Simulation summary

With the Hubbard-I limit (on PBEsol, with multiplets scaled to measurement), we obtain for NaEuTi2O6 (P1, No. 1) a valence of the lanthanide in the Hubbard-I limit of 3 and a charge-transfer energy from the filled bands to the 4f shell of 3.1 eV.